Calculated properties

ReO3-type tungsten trioxide, under +4.5% shear between [001] and [110]; CHGNet 0.3.0 (machine-learned potential) (remark: without LO-TO splitting); highest zone-center phonon: 524 cm⁻¹
In5Ga2N7 (R3m); PET-OMAD-S (machine-learned potential) (remark: without LO-TO splitting); highest zone-center phonon: 652 cm⁻¹
hexagonal AlLuCO (#186); GGA-PBEsol (remark: without LO-TO splitting); highest zone-center phonon: 785 cm⁻¹
SrLaAgAl (F-43m); MACE-MPA-0 (machine-learned potential) (remark: without LO-TO splitting); highest zone-center phonon: 159 cm⁻¹
Cd2BiSbO6 (R-3); GGA-PBEsol (remark: without LO-TO splitting); highest zone-center phonon: 655 cm⁻¹
trigonal Al2ZnGeO6 (#164); BEEF-vdW (remark: doubtful; without LO-TO splitting); highest zone-center phonon: 893 cm⁻¹
rhombohedral zinc sulfide (#160); GGA-PBEsol (remark: without LO-TO splitting); highest zone-center phonon: 337 cm⁻¹; vs lab value: ZnS (F-43m): highest zone-centre phonon = 276.9 cm⁻¹ (inelastic neutron scattering at room temperature)
cubic RhAsSe (#198), (111) biaxial strain, ε_∥ = +1.5%, ε_⊥ = 0; GGA-PBEsol (remark: without LO-TO splitting); highest zone-center phonon: 264 cm⁻¹
Ga3AlN4 (P-43m), +0.8% biaxial strain in the (001) plane; r²SCAN (remark: without LO-TO splitting); highest zone-center phonon: 706 cm⁻¹
tetragonal In4PAs2Sb (#82); GFN1-xTB (tight binding) (remark: without LO-TO splitting); highest zone-center phonon: 317 cm⁻¹
L12 Pt3Ti, uniaxially strained by -2% along [111]; r²SCAN (remark: without LO-TO splitting); highest zone-center phonon: 184 cm⁻¹
trigonal Nb2Li2Se3O (#156); MACE-MPA-0 (machine-learned potential) (remark: without LO-TO splitting); highest zone-center phonon: 419 cm⁻¹
monoclinic Ag2P2O7 (#12); MACE-MPA-0 (machine-learned potential) (remark: without LO-TO splitting); highest zone-center phonon: 987 cm⁻¹
orthorhombic Ni5Zr (#65); PET-OMAD-S (machine-learned potential) (remark: without LO-TO splitting); highest zone-center phonon: 264 cm⁻¹
trigonal Zn5Cd2MgSe8 (#156); GGA-PBEsol (remark: without LO-TO splitting); highest zone-center phonon: 319 cm⁻¹
orthorhombic MgAuCsTe2 (#67), (010) biaxial strain, ε_∥ = +3%, ε_⊥ = 0; SevenNet-0 (machine-learned potential) (remark: without LO-TO splitting); highest zone-center phonon: 231 cm⁻¹
Rn (P63/mmc), at 3 GPa; rVV10 (remark: without LO-TO splitting); highest zone-center phonon: 74 cm⁻¹
tetragonal TaPO5 (#129); GGA-PBEsol (remark: without LO-TO splitting); highest zone-center phonon: 1159 cm⁻¹
tetragonal SnGe7 (#121); GGA-PBEsol (remark: without LO-TO splitting); highest zone-center phonon: 276 cm⁻¹; vs lab value: Ge0.875Sn0.125 (alloy, diamond cubic, biaxially strained, Fd-3m): highest zone-centre phonon = 291.1 cm⁻¹ (film, 300 K, Raman spectroscopy)
tetragonal SnHg3SeTe3 (#123), lattice fixed to that of Pb3SnSeTe3; HSE06 (remark: without LO-TO splitting); highest zone-center phonon: 116 cm⁻¹
hexagonal VCaB4 (#191); HSE06 (remark: without LO-TO splitting); highest zone-center phonon: 843 cm⁻¹
tetragonal AgNi3Mn2 (#123); GGA-PBEsol (remark: without LO-TO splitting); highest zone-center phonon: 277 cm⁻¹
orthorhombic AlGa3P2As2 (#42); r²SCAN (remark: without LO-TO splitting); highest zone-center phonon: 415 cm⁻¹
RbAg3Te2 (P-3m1), +1.6% biaxial strain in the (0001) plane; GGA-PBEsol (remark: without LO-TO splitting); highest zone-center phonon: 227 cm⁻¹